* vanadium(III) chloride (space group No. 148), +1% (0001) biaxial strain: rVV10 (remark: not the ground state) atomic volume 22.7 A^3/atom [measured: unstrained VCl3 (R-3): volume = 22.62 Å³/atom (diffraction)]